First-principles data

compound	symmetry	case	measured	functional	remark	result
rhombohedral AgI$_3$	R-3m, #166	-	-	PBEsol0	-	calculated electronic band gap 1.5 eV
rhombohedral HgSnSeTe	R3m, #160	-	-	rVV10	doubtful	ΔE (vs. Amm2 phase) -83.16 meV atom⁻¹
cubic ordered K$_{0.75}$Na$_{0.25}$NbO$_3$	Im-3m, #229	(111) plane strained biaxially by -1.2%	-	PBEsol	doubtful: the result may have an error that comes from the set-up or the analysis	effective mass of electrons 0.38 mₑ
LiAlZr2O6	Pmm2	-	-	PBEsol	-	V/N 13 Å³ per atom
orthorhombic ordered Mg$_{0.25}$Cd$_{0.25}$Zn$_{0.25}$Hg$_{0.25}$Te	Pmm2, #25	-	-	PBEsol	-	density ρ 5.829 g cm⁻³; mean nearest-neighbor separation 2.744 Å; length of lattice vector a 4.501 Å; b 4.514 Å; unit-cell edge length c 12.80 Å; mean distance d$_{avg}$ of the 4 nearest atoms from the Te site 2.765 Å
hexagonal TiWAs	P-62m, #189	-	-	PBEsol	-	V/N 15 Å³ per atom
orthorhombic ordered AlAs$_{0.8}$Sb$_{0.2}$	Imm2, #44	+3.6% equibiaxial strain in (001), other strain components zero	-	LDA	-	elastic strain energy 27.57 meV atom⁻¹; average in-plane normal stress (+ tensile, − compressive) 4.886 GPa
tetragonal NbMoO$_5$	P4/nmm, #129	-	-	MACE-MPA-0 (machine-learned potential)	-	B$_0$ 81 GPa
211 MAX phase Nb$_2$AlC	-	-	Poisson's ratio = 0.21 (polycrystal, ultrasonic speeds of sound), longitudinal speed of sound = 7.125 km/s (polycrystal, ultrasonic speeds of sound), transverse speed of sound = 4.306 km/s (polycrystal, ultrasonic speeds of sound), Debye temperature = 540 K (polycrystal, calorimetric, low-temperature heat capacity)	PBEsol	-	elastic modulus C$_{33}$ 306.9 GPa; elastic modulus C$_{44}$ 147.7 GPa; Poisson's ratio (Hill) 0.228; polycrystalline longitudinal sound velocity 7.276 km/s; shear sound speed (polycrystalline) 4.319 km/s; elastic-constant Debye temperature T$_D$ 586.5 K
hexagonal LaInBi$_2$	P6/mmm, #191	-	-	PBEsol	doubtful	electronic DOS in a window of about ±0.4 eV centered on the Fermi energy 0.287 states/eV per atom
Al8C2S7O	Cm	-	-	MS-PBEl	-	V/N 19 Å³ per atom
trigonal Hg$_3$Zn$_3$SSe$_5$	P3m1, #156	(0001) plane strained biaxially by +3.6%	-	HSE12s	-	calculated minimum vertical band gap 0.753 eV
Ta4Mo3	R3m	-	-	EAM (force field)	-	V/N 17 Å³ per atom
tetragonal AgCu$_2$I$_4$	P-42m, #111	(110) plane strained biaxially by +2%	-	HSE06	-	calculated electronic band gap 0.0 eV
tetragonal Y$_2$PdZn	P4/mmm, #123	-	-	r2SCAN	-	calculated electronic band gap 0.0 eV
KNa4I5	Immm	-	-	HSE06	-	length of lattice vector a 4.653 Å; b 6.692 Å; unit-cell edge length c 23.44 Å; density ρ 3.483 g cm⁻³; mean nearest-neighbor separation 3.248 Å
rhombohedral Pt$_3$Al$_4$	R-3m, #166	-	-	r2SCAN	-	V/N 15 Å³ per atom
monoclinic BiNbO$_4$	C2/c, #15	(010) plane strained biaxially by +0.75%	-	HSE06	-	maximum first-shell bond length around oxygen 1.919 Å; (010) out-of-plane strain -0.658 %
Zn3Al2S5Se	R3	-	-	HSE06	-	calculated minimum vertical band gap 3.445 eV
orthorhombic Ca$_3$LuNP$_2$	Immm, #71	-	-	TASK	-	hole conductivity effective mass (directional harmonic mean) 0.326 mₑ
cubic Ta$_6$PdGa	Pm-3, #200	-	-	LAK	doubtful: it includes the strain energy of another functional's geometry	enthalpy of formation -0.1 eV atom⁻¹
Mn3AlB4	Pmmm	-	-	OFR2	-	electronic DOS in a window of about ±0.2 eV centered on the Fermi energy 0.351 states/eV per atom; spin polarization near the Fermi level 16.68 %; maximum local spin moment 1.788 Bohr magnetons
monoclinic CrV$_3$P$_4$	Pm, #6	-	-	PBEsol	-	density ρ 5.404 g cm⁻³; mean nearest-neighbor separation 2.313 Å; length of lattice vector a 5.393 Å; b 3.091 Å; unit-cell edge length c 6.059 Å; lattice angle β of the conventional cell 90.27 °
orthorhombic FePt$_5$	Cmmm, #65	magnetic moments reversed on every other (001) plane	-	PBEsol	-	electronic DOS in a window of about ±0.4 eV centered on the Fermi energy 1.054 states/eV per atom; maximum local spin moment 3.203 Bohr magnetons; energy difference E − E(FM start) -6.75 meV per Fe atom